DFT results

ordered MgSe0.25Te0.75 [R3m, rhombohedral], -2.4% biaxial strain in the (0001) plane / optB88-vdW / calculated minimum direct energy gap: 1.893 eV
ordered Ba0.25Sr0.5Ca0.25O [Cmmm, orthorhombic], -2.4% biaxial strain in the (001) plane, other dimensions held / MVS / calculated minimum direct energy gap: 3.314 eV
rhombohedral S [R-3], at 1 GPa / HSE06+D3 / calculated minimum direct energy gap: 3.305 eV
Sc2FeRuIn2 [Amm2, orthorhombic] / r2SCAN+rVV10 / calculated minimum direct energy gap: 0.394 eV
ordered Cd0.5Zn0.5Se [P63mc, hexagonal] / hybrid DFT (HSE06) / calculated minimum direct energy gap: 1.710 eV; vs expt.: Cd0.5Zn0.5Se (alloy, F-43m): band gap = 2.1 eV (experimental value quoted from Adachi's 2009 compilation)
BaPbF6 [R-3, rhombohedral], +6.75% shear strain between [1-100] and [0001] / HSE12s / calculated minimum direct energy gap: 5.977 eV
TlAlPAs [P3m1, trigonal], on the lattice of InAlPAs / M06-2X / calculated minimum direct energy gap: 2.841 eV
Ba2CaO3 [C2/c, monoclinic], +2.4% shear strain between [001] and [010] / TASK / calculated minimum direct energy gap: 5.149 eV
Ag3NbS2TeSe [Cm, monoclinic], +2% biaxial strain in the (001) plane / hybrid DFT (HSE06) / calculated minimum direct energy gap: 2.545 eV
monoclinic GaTe [C2/m, monoclinic], +4.5% uniaxial strain along [010] / HSE06+D3(BJ) / calculated minimum direct energy gap: 1.262 eV; vs expt.: unstrained GaTe (C2/m): band gap = 1.66 eV (298 K)
AlBN2 [P3m1, trigonal] / DFT (PBEsol) / calculated minimum direct energy gap: 5.006 eV
AgAlSnS4 [I-4, tetragonal], +0.8% biaxial strain in the (001) plane / B1WC / calculated minimum direct energy gap: 2.805 eV
Ca2NCl [P63/mmc, hexagonal] / DD-RSH-CAM / calculated minimum direct energy gap: 4.466 eV
ordered Mg0.25Zn0.75S0.25Te0.75 [Amm2, orthorhombic] / DFT (PBEsol) / calculated minimum direct energy gap: 0.422 eV
BeHg3S2Se2 [Fmm2] / hybrid DFT (HSE06) / calculated minimum direct energy gap: 1.037 eV
BaZnOSe [P63mc], on the lattice of BaZnOS / hybrid DFT (HSE06) / calculated minimum direct energy gap: 3.414 eV
ordered Mg0.5Cd0.5SiP2 [I-4, tetragonal], +2.4% biaxial strain in the (001) plane / HISS / calculated minimum direct energy gap: 2.156 eV / energy difference ΔE with respect to the unstrained lattice: 7.594 meV atom⁻¹ / avg. in-plane stress (+ = tension): 2.381 GPa
MgGeP2 [P-4m2] / SCAN / calculated minimum direct energy gap: 0.528 eV; vs expt.: MgGeP2 (sphalerite, F-43m): band gap = 2.0 eV
ordered Na0.5Li0.5InTe2 [I-4, tetragonal] / TASK / calculated minimum direct energy gap: 2.538 eV
Sr2ZnO2I2 [C2/m, monoclinic] / DD-PBE0 / calculated minimum direct energy gap: 5.058 eV
Cu2ZnSiS2Te2 [C2], +1.5% biaxial strain in the (001) plane / hybrid DFT (HSE06) / calculated minimum direct energy gap: 1.759 eV / energy difference ΔE with respect to the unstrained lattice: 2.986 meV atom⁻¹ / avg. in-plane stress (+ = tension): 1.410 GPa
La4Se3O4 [Amm2], -0.8% biaxial strain in the (010) plane / r2SCAN+D3(BJ) / calculated minimum direct energy gap: 1.619 eV; vs expt.: unstrained La4Se3O4 (Amm2): band gap = 1.89 eV (diffuse reflectance)
Na2SiSeO6 [R3] / GW (G₀W₀@r2SCAN) / calculated minimum direct energy gap: 6.262 eV
BaCaGa4O8 [Imm2], at 5 GPa / HISS / calculated minimum direct energy gap: 6.021 eV